Q: What does HSE06@PBE give for the wurtzite ZnS(11-20) surface in P63mc, hexagonal (7.7 Å thick)?
A: The theoretical band gap is 3.76 eV.
Measurements on bulk ZnS (2H, P63mc) find a band gap of 3.91 eV (2 K, gap at Gamma).

Q: What does HSE06@PBE give for MoSSe in P-3m1?
A: The theoretical band gap is 1.04 eV.
As measured, MoSSe (P3m1) has a band gap of 1.96 eV (film, 1 layer, 13 K, scanning tunnelling spectroscopy).

Task: estimate the GGA-PBE result for a sheet of gallium sulfide GaS in R-3m, rhombohedral (layer count 3).
Answer: theoretical band gap 1.85 eV
In experiments on GaS (3-layer polytype, R-3m), the band gap is 2.55 eV (film, room-temperature photoluminescence).

Q: What does HSE03 give for ScGa3O6 in R3?
A: The theoretical band gap is 4.75 eV.

Q: What does rev-vdW-DF2 give for the (100) surface of BaClBr in P4/nmm (9.9 Å film)?
A: The theoretical band gap is 4.46 eV.

Task: estimate the PBE0@PBE result for the 3C-SiC(110) surface (H-terminated 12.3 Å slab).
Answer: theoretical band gap 3.38 eV
Experimentally, bulk SiC (3C, F-43m) has a band gap of 2.4 eV (300 K).

Task: estimate the PBE+rVV10L result for the ordered Ba0.5Sr0.5O(110) surface in P4/mmm, tetragonal (5.4 Å thick).
Answer: theoretical band gap 1.53 eV

Task: estimate the rev-vdW-DF2 result for the cadmium mercury telluride CdHg5Te6 in P1, triclinic.
Answer: theoretical band gap 0.34 eV

Task: estimate the HSEsol result for a sheet of BiSbS3 in C2/m (1 layer).
Answer: theoretical band gap 1.87 eV

Q: What does HSE06@PBE give for the ZrGeTe4(110) surface in Cmc21, orthorhombic (7.7 Å thick)?
A: The theoretical band gap is 0.95 eV.
Experimentally, ZrGeTe4 (Cmc21) has an optical gap of 0.5 eV (roughly, an indirect gap, at room temperature, from a Tauc plot, on bulk flakes).

Task: estimate the PBE+D3(BJ) result for a sheet of Sb4Se3Te3 in C2/m (1 layer).
Answer: theoretical band gap 0.61 eV
In experiments on bulk Sb2Se1.5Te1.5 (alloy), the optical gap is 0.09 eV (optical properties).

Q: What does GGA-PBEsol give for ordered Hf0.5Ti0.5N in P4/nmm, tetragonal?
A: The theoretical band gap is 0.00 eV.

Q: What does HSE06@PBE give for the ordered Mg0.5Zn0.5Se(10-10) surface in P63mc, hexagonal (10.8 Å thick)?
A: The theoretical band gap is 2.66 eV.

Task: estimate the HSE06@PBE result for a (010)-oriented surface of lithium carbide LiC in Immm, orthorhombic (16.9 Å thick).
Answer: theoretical band gap 4.00 eV

Task: estimate the DFT-LDA result for L12 NiFe3.
Answer: theoretical band gap 0.00 eV

Q: What does PBE+D3(BJ) give for a sheet of rhombohedral Bi2Se3 (layer count 2)?
A: The theoretical band gap is 0.50 eV.
In the lab, Bi2Se3 (tetradymite-type, 6 quintuple layers, R-3m) shows an optical gap of 0.5 eV (few layers, film, 6 layers, optical absorption).

Q: What does r²SCAN+D4 give for a (111) film of LiAl3 (about 12 Å thick, with In for the outermost Al)?
A: The theoretical band gap is 0.00 eV.

Q: What does GGA-PBE give for a (001)-oriented surface of scandium indium nitride Sc2InN3 in Immm, orthorhombic (19.2 Å thick)?
A: The theoretical band gap is 0.45 eV.

Q: What does r²SCAN+D4 give for ordered In0.5Ga0.5S0.5Se0.5 in R3m, rhombohedral?
A: The theoretical band gap is 1.20 eV.

Q: What does r2SCAN meta-GGA give for the (100) surface of Cd3SeS2 in Imm2 (8.4 Å film)?
A: The theoretical band gap is 1.99 eV.

Q: What does GGA-PBEsol give for ordered Sn0.5Si0.5O2 in C2, monoclinic?
A: The theoretical band gap is 2.75 eV.

Task: estimate the HSE06@PBE result for monoclinic ZrO2 in P21/c, monoclinic.
Answer: theoretical band gap 5.61 eV
In the lab, it shows a band gap of 5.83 eV (monoclinic, direct).

Q: What does r2SCAN meta-GGA give for the hafnium manganese germanide HfMnGe in P-62m, hexagonal?
A: The theoretical band gap is 0.00 eV.

Task: estimate the HSE06+D3(BJ) result for the beta-LiAsSe2(010) surface (8.1 Å thick).
Answer: theoretical band gap 1.29 eV
Measurements on bulk LiAsSe2 (Cc) find a band gap of 1.06 eV (powder).

Task: estimate the PBEsol0 result for ordered Ba0.5Sr0.5TiO3 in I4mm, tetragonal.
Answer: theoretical band gap 4.03 eV
Experimentally, Ba0.5Sr0.5TiO3 (alloy, Pm-3m) has an optical gap of 3.2 eV (film, spin-coated at 8000 rpm on Si(100), annealed 850 C, reflectance Tauc plot).

Q: What does RPBE give for the ordered TaAs0.5P0.5(010) surface in Imm2, orthorhombic (8.5 Å thick)?
A: The theoretical band gap is 0.00 eV.

Task: estimate the HSE06@PBE result for ordered Zn0.4Cd0.6S0.2Se0.4Te0.4 in Cm, monoclinic.
Answer: theoretical band gap 1.07 eV

Task: estimate the HSEsol result for a sheet of graphite (C) in P63/mmc, hexagonal (layer count 2).
Answer: theoretical band gap 0.00 eV
When C (P63/mmc) is measured, the band gap is 0.0 eV (film, 1 layer, electrical transport in field-effect transistors).

Q: What does HSE06+D3(BJ) give for the (100) surface of KZnBi in P4/nmm (4.7 Å film)?
A: The theoretical band gap is 0.48 eV.

Q: What does HSE06@PBE give for the gallium aluminum antimonide GaAl2Sb3 in P3m1, trigonal?
A: The theoretical band gap is 0.95 eV.

Task: estimate the HSE06 hybrid DFT result for a sheet of ordered Sb2S1.5Se1.5.
Answer: theoretical band gap 1.38 eV

Q: What does HSE06@PBE give for the CaAl2Si2-type Cd2BaAs2(10-11) surface in P-3m1, trigonal (6.9 Å thick)?
A: The theoretical band gap is 1.07 eV.
Measurements on bulk Cd2BaAs2 (P-3m1) find a band gap of 0.73 eV (powder, photoluminescence).